DFT results

compound, space group, case, theory, remark, result, observed
Ge3 Pt1 Sr1, I4mm, -, DFT (PBEsol), -, lowest optical phonon at the zone centre (negative if imaginary) 90.08 cm⁻¹, -
Ca4 Se3 Te1, I4/mmm, -, r2SCAN meta-GGA, doubtful, mean electron effective mass 0.39 electron masses, -
Ag2 Ge1 Se4 Zn1, I-4, -, DFT-LDA, -, formation energy -0.28 eV per atom, -
Br2 Mg2 Se1, P-3m1, -, PET-OMAD-S+D3(BJ) (machine-learned potential), without LO-TO splitting, highest zone-center phonon frequency 335 cm⁻¹, -
F6 Fe1 La1, Fm-3m, "biaxial ε∥ = -1.6%, (110) plane", DFT (PBEsol), -, lowest optical phonon at the zone centre (negative if imaginary) -55.00 cm⁻¹, -
Cl6 Li1 Sr1 Tl1, P312, -, DFT (PBEsol), -, volume 26.3 Å³ per atom, -
B2 Co3 Y1, P6/mmm, under 20 GPa, TM, -, density of states within about 0.2 eV of the Fermi level 0.495 states/eV per atom, -
Ge1 Si3, Cmcm, "biaxial ε∥ = -1.5%, (001) plane", evGW@r2SCAN, -, calculated band gap 0.90 eV, -
I5 K2 P1, I4mm, -, SevenNet-l3i5 (machine-learned potential), -, formation energy -0.86 eV per atom, -
Al1 Ga3 P1 Sb3, Cm, "biaxial ε∥ = -1%, (010) plane", r2SCAN meta-GGA, -, volume 26.2 Å³ per atom, -
Cu3SbS4, P-43m, +2.4% uniaxial strain along [111], optB88-vdW, -, "density of states within about 0.2 eV of the Fermi level 0.425 states/eV per atom; energy relative to the unstrained cell 2.543 meV/atom; uniaxial stress, positive in tension 1.663 GPa", -
Ga1 Ge1, Cmc21, -, HSE06 hybrid DFT, -, density of states within about 0.2 eV of the Fermi level 0.112 states/eV per atom, -
KNbO3, Amm2, -2.4% biaxial strain in the (001) plane, r2SCAN meta-GGA, -, volume 12.6 Å³ per atom, unstrained KNbO3 (Amm2): volume 12.94 Å³/atom (diffraction)
Al1 S4 W1, Cmmm, -, HSE06 hybrid DFT, without LO-TO splitting, highest zone-center phonon frequency 449 cm⁻¹, -
Ag3 As2 K3, R-3m, -, r2SCAN-L, -, calculated band gap 1.30 eV, -
B2 N1 P1, R3m, "biaxial ε∥ = +3%, (10-10) plane", DFT (PBEsol), without LO-TO splitting, highest zone-center phonon frequency 910 cm⁻¹, -